First-principles data

crystal, space group, system, theory, remark, result, measured
AlCa₃N₃, P4/mmm, -, PET-MAD-S 1.6 (machine-learned potential), -, bulk modulus 76 GPa, -
galena (PbS), Fm-3m, -1.5% uniaxial strain along [110], LDA, -, lowest optical phonon at the zone centre (negative if imaginary) 93.11 cm⁻¹, -
Na2SnTeO6, R3, -, MACE-MPA-0 (machine-learned potential), -, volume 13.6 Å³/atom, Na2SnTeO6 (P21/c): volume 11.35 Å³/atom (diffraction)
VS₂ (vanadium disulfide), R3̄m, -, HISS, -, largest spin moment on one atom 1.211 μB, -
MgSO₄ (magnesium sulphate), I4̄, uniaxial [001] strain of -0.5%, LDA, -, theoretical band gap 5.50 eV, -
CrMgO₂, P4/mmm, -, r2SCAN+rVV10, not the ground state, density of states within about 0.2 eV of the Fermi level 0.207 states/eV per atom; mean Fermi velocity 4.707 10⁵ m/s; spin polarisation near the Fermi level 91.37 %; largest spin moment on one atom 3.779 μB, -
MoLuO₄Cl, P1̄, "+2% biaxial strain in (001), no Poisson relaxation", r2SCAN, -, theoretical smallest direct gap 3.349 eV, -
Cd4MgZnSe5Te, Cm, -1% biaxial strain in the (001) plane, PBEsol, -, lowest optical phonon at the zone centre (negative if imaginary) 31.79 cm⁻¹, -
HgP2, Pna21, -1.5% uniaxial strain along [001], r2SCAN, -, lowest optical phonon at the zone centre (negative if imaginary) 41.67 cm⁻¹; mean electronic relative permittivity 11.70; long-wavelength refractive index (mean over directions) 3.420, -
Pd₅Ru, P6̄2m, -, r2SCAN, -, lowest optical phonon at the zone centre (negative if imaginary) 90.55 cm⁻¹, -
Au₄Pt, I4/m, "biaxial ε_∥ = +0.75%, (100) plane", HSE06, -, volume 17.1 Å³/atom, -
LiCsSe, P4/nmm, -, PBEsol, -, lowest optical phonon at the zone centre (negative if imaginary) 55.60 cm⁻¹; mean lattice thermal conductivity at 300 K 1.323 W/(m K); lattice thermal conductivity across the c axis at 300 K 1.609 W/(m K); lattice thermal conductivity along the c axis at 300 K 0.752 W/(m K); mean lattice thermal conductivity at 300 K with a single isotope of each element 1.342 W/(m K); mean electronic relative permittivity 4.602, -
BaRbSb, P6₃/mmc, -, GAM, -, lowest optical phonon at the zone centre (negative if imaginary) 24.69 cm⁻¹, -
AlKTe₂, C2, -, PBEsol, without LO-TO splitting, top optical phonon 365 cm-1, -
WRuNi2, P4/mmm, -, LAK, -, energy of formation 0.07 eV/atom, -
AgYS₂, P2₁2₁2₁, -, r2SCAN, -, energy of formation -1.59 eV/atom, -